Calculated properties

1. L12 Cu3Au: DFT (LDA) (remark: doubtful: it includes the strain energy of another functional's geometry) ΔHf -0.01 eV per atom; vs expt.: formation enthalpy = -29 kJ/mol (320 K)
2. MnCoB2 (I-4m2): DFT (r2SCAN) (remark: doubtful: it includes the strain energy of another functional's geometry) ΔHf -0.36 eV per atom
3. orthorhombic Mo3 Se2 Te6 W1 (Imm2, no. 44): DFT (LDA) (remark: doubtful: it includes the strain energy of another functional's geometry) ΔHf -0.28 eV per atom
4. trigonal C2 N2 Nb3 Zr1 (P-3m1, no. 164), P-3m1 ordering, 12% unlike pairs: SevenNet-l3i5 (machine-learned potential) ΔHf -0.89 eV per atom
5. monoclinic Al3 B1 N4 (Pm, no. 6): DFT-PBEsol ΔHf -1.45 eV per atom
6. trigonal Ge7 Pb1 (P3m1, no. 156): DFT-PBE ΔHf 0.12 eV per atom
7. hexagonal Sn1 Te2 (P63mc, no. 186): SevenNet-l3i5 (machine-learned potential) (remark: doubtful: it includes the strain energy of another functional's geometry) ΔHf -0.07 eV per atom
8. monoclinic Ga2 Hg1 Sn1 (Cm, no. 8): vdW-DF2 (remark: doubtful: it includes the strain energy of another functional's geometry) ΔHf 0.23 eV per atom
9. Au4Ag (R-3m): PET-MAD-S 1.6 (machine-learned potential) ΔHf -0.02 eV per atom
10. Ni8GeSi7 (R3): SevenNet-l3i5 (machine-learned potential) ΔHf -0.40 eV per atom
11. ScBN2 (P3m1): vdW-DF ΔHf -0.99 eV per atom
12. monoclinic Pt3 S2 Se4 (C2/m, no. 12): PET-MAD-S 1.6+D3(BJ) (machine-learned potential) (remark: doubtful: it relaxed to a cell whose proportions differ from the given one's by over 8%) ΔHf -0.48 eV per atom